{"formula": "ordered Ba0.75Sr0.25TiO3", "sg": "R3m", "case": "NM calculation", "xc": "r2SCANh", "calculated band gap [eV]": 3.62}
{"formula": "Dy12Ge5S28", "sg": "P1", "xc": "r2SCAN+rVV10", "remark": "4f levels left out", "calculated band gap [eV]": 1.32}
{"formula": "chalcopyrite BeSiAs2", "sg": "I-42d", "xc": "HSE06", "calculated band gap [eV]": 1.66}
{"formula": "Al2Si4O10(O2)", "sg": "P-1", "xc": "DD-RSH-CAM", "calculated band gap [eV]": 9.62}
{"formula": "CaY2O4", "sg": "Pnma", "xc": "r2SCAN", "calculated band gap [eV]": 4.26}
{"formula": "wurtzite GaAs", "sg": "P63mc", "xc": "HSE06", "calculated band gap [eV]": 1.35, "lab value": "GaAs (F-43m): band gap = 1.4 eV (300 K)"}
{"formula": "low-temperature tetragonal La2CoO4", "xc": "HSE06", "calculated band gap [eV]": 3.27}
{"formula": "calcium aluminum germanide (CaAl2Ge2)", "sg": "P-3m1", "xc": "HSE06", "calculated band gap [eV]": 0.00}
{"formula": "Bi14O20(SO4)", "sg": "Cm", "xc": "HSE06", "calculated band gap [eV]": 4.04}
{"formula": "mercury molybdenum nitride (HgMoN2)", "sg": "P63mc", "xc": "r2SCAN+rVV10", "calculated band gap [eV]": 0.00}
{"formula": "NaSr2AlP3", "sg": "C2/m", "xc": "HSE06", "calculated band gap [eV]": 0.97}
{"formula": "indium chromium sulfide (InCr4S8)", "sg": "F-43m", "xc": "HSE06", "calculated band gap [eV]": 0.00}
{"formula": "Bi3Ta12SbO36", "sg": "Cm", "xc": "r2SCANh", "calculated band gap [eV]": 4.05}
{"formula": "tungsten dinitride", "sg": "P6422", "xc": "HSEsol", "calculated band gap [eV]": 1.61}
{"formula": "rubidium holmium telluride (RbHoTe2)", "sg": "R-3m", "xc": "r2SCAN+rVV10", "remark": "4f levels left out", "calculated band gap [eV]": 1.61}
{"formula": "CsScP2S7", "sg": "C2", "xc": "HSEsol", "calculated band gap [eV]": 3.15}
{"formula": "CsKS", "sg": "P4/nmm", "xc": "HSE06", "calculated band gap [eV]": 3.42}
{"formula": "cobaltite (cobalt arsenide sulfide)", "xc": "r2SCAN+rVV10", "calculated band gap [eV]": 1.11, "lab value": "band gap = 0.5 eV (cobaltite)"}
{"formula": "neodymium pyrosilicate", "sg": "P21/c", "xc": "HSE06", "remark": "4f levels left out", "calculated band gap [eV]": 6.37}
{"formula": "layered Li2MnO3", "sg": "C2/m", "xc": "HSE06", "calculated band gap [eV]": 4.11, "lab value": "band gap = 2.17 eV (powder, diffuse reflectance)"}
{"formula": "strontium bismuth oxide (SrBi2O6)", "sg": "P-31m", "xc": "an optimally tuned hybrid with spin-orbit coupling", "calculated band gap [eV]": 3.51, "lab value": "optical gap = 1.93 eV (diffuse reflectance)"}
{"formula": "Ag2Hf(PO4)2", "sg": "P-3", "xc": "r2SCANh", "calculated band gap [eV]": 4.35}
{"formula": "Th-Pd-Tl compound Th4Pd15Tl", "sg": "P4/mmm", "xc": "r2SCAN", "calculated band gap [eV]": 0.00}
{"formula": "sodium molybdenum oxide (Na6Mo10O33)", "sg": "P-1", "xc": "r2SCAN", "calculated band gap [eV]": 3.35}